* Si5GeN8 in R-3m: PET-MAD-S 1.6 (machine-learned potential) formation energy -0.94 eV per atom
* HgZnSe2 in R3m, (11-20) surface, 10.4 Å film: Stillinger-Weber (force field) surface energy 0.69 J/m²
* RuRhCo2 in P4/mmm, (110) surface, 7.4 Å film: optB88-vdW net magnetic moment 0.72 μB per atom
* Ba3In2O5F2 in I4/mmm, Cd substituting for In, 1 in 4: PBEsol (remark: doubtful) net spin moment of the cell 0.249 μB, largest spin moment on one atom 0.033 μB
* In5P4As in Imm2, (100) surface, 4.2 Å film: MACE-MPA-0 (machine-learned potential) surface energy 0.46 J/m²
* TiO2 in Pnma, (001) surface, 4.5 Å film: PBE electron affinity 4.12 eV [experiment: TiO2 (rutile, P42/mnm): electron affinity = 4 eV (single crystal, vacuum-reduced n-type, derived using Au work function 4.9 eV, Au Schottky barrier height)]
* pyrite-type CdSe2 in Pa-3, O_{i} (q = 0), 24-atom cell: HSE06@PBE calculated widest gap near the Fermi level 1.415 eV, calculated gap between filled and empty levels 1.415 eV
* GeSiO4 in I4_1md, (110) surface, 6.5 Å film: LDA calculated smallest direct gap 2.927 eV
* WC-type NbN in P-6m2: AM05 volume 10.8 Å³ per atom [experiment: volume = 10.44 Å³/atom (diffraction)]
* Mg4AlSb in R-3m, V_{Mg} (q = 0) (10-fold site), 24-atom cell: SCAN (remark: doubtful) density of states within about 0.4 eV of the Fermi level 0.228 states/eV per atom
* PtSn, (10-10)-cut slab, about 7 Å thick, with Ge for the outermost Sn: r²SCAN (remark: doubtful) work function 4.62 eV
* bcc Fe in Im-3m: EAM (force field) volume 11.6 Å³ per atom [experiment: volume = 11.78 Å³/atom (298 K, diffraction)]
* Li2TaSbO6 in R-3, (11-20) surface, 5.2 Å film: MACE-MPA-0+D3(BJ) (machine-learned potential) surface energy 1.21 J/m²
* Ga6Se5S, As_{Se} (site 5 of 5) in a sheet, 1 in 15: r²SCAN (remark: doubtful) ionization potential 5.85 eV
* AgTaS3 in Cmcm, P_{S} (4-fold site), 5.56% P: PBE (remark: doubtful) density of states within about 0.4 eV of the Fermi level 0.148 states/eV per atom
* Zn2SeTe in R3m: PET-OMat-S+D3(BJ) (machine-learned potential) volume 25.4 Å³ per atom
* In3P2As in P3m1, (11-20) surface, 6.3 Å film: PBE electron affinity 4.58 eV
* ilmenite-type LiNbO3 in R-3, (0001) surface, 18.5 Å film: LDA mean distance to the nearest neighbour 1.914 Å, distance between the film's outermost nuclei 16.83 Å, shortest distance between two atoms 1.877 Å
* Ge2N2O in Cmc21, (010) surface, 8.8 Å film: PBEsol (remark: doubtful: it includes the strain energy of another functional's geometry) surface energy 1.58 J/m²
* zinc-blende AlAs in F-43m, neutral As vacancy, 54-atom cell: LDA (remark: doubtful: the moment doesn't fit the electron count, so bands are partly filled on this k-mesh) calculated widest gap near the Fermi level 0.680 eV, calculated gap between filled and empty levels 0.000 eV [experiment: undoped AlAs (zinc blende, F-43m): band gap = 2.2 eV (300 K)]
* alpha-GeTe, (11-20) surface, 10.4 Å film: PBE (remark: doubtful: it includes the strain energy of another functional's geometry) surface energy 0.29 J/m²
* ilmenite-type ZnGeO3, Si_{Ge}, 1 in 8: PBEsol lattice constant a 4.963 Å, lattice constant c 13.83 Å, mean distance from the doped site to its 6 nearest neighbours 1.817 Å, change in volume per atom -1.057 %
* Pt2Ge3 in Pnma: PET-OMat-S (machine-learned potential) formation energy -0.41 eV per atom
* InSb: PBE lattice constant a 6.610 Å, density 5.440 g/cm³, mean distance to the nearest neighbour 2.862 Å, mean distance from Sb to its 4 nearest neighbours 2.862 Å [experiment: a = 6.49 Å (zincblende, 298 K), density = 5.775 g/cm³ (298 K)]
* Rb2IrF6 in P-3m1, Ir_{i} (q = 0), 27-atom cell, from the pure elements: SevenNet-l3i5 (machine-learned potential) formation energy 4.02 eV
* hexagonal-diamond Ge in P63/mmc, (11-20) surface, 6.0 Å film, hydrogen-capped: rSCAN electron affinity 2.98 eV
* MgTiO3, neutral O vacancy in a sheet, 30-atom cell: PBEsol (remark: doubtful) ionization potential 3.15 eV
* SbTaSe4, freestanding sheet: r²SCAN work function 5.49 eV
* B4 MgO, H_{i} (q = 0), 36-atom cell, O-rich: PBE+D4 (remark: doubtful: it includes the strain energy of another functional's geometry) formation energy 2.92 eV
* HfNbAl6 in C2/m, Fe substituting for Al (next to 8 Al, 3 Hf and 1 Nb), 1 in 18: r²SCAN density of states within about 0.4 eV of the Fermi level 0.317 states/eV per atom, spin polarisation near the Fermi level 4.65 %, net spin moment of the cell 2.654 μB, largest spin moment on one atom 2.872 μB
* Au, (001) surface, 4.1 Å film: revPBE (remark: doubtful: it includes the strain energy of another functional's geometry) surface energy 0.64 J/m² [experiment: Au (fcc, Fm-3m): mean surface energy = 1.4 J/m²]
* V2WGe6 in C222: PET-OMAD-S (machine-learned potential) bulk modulus 157 GPa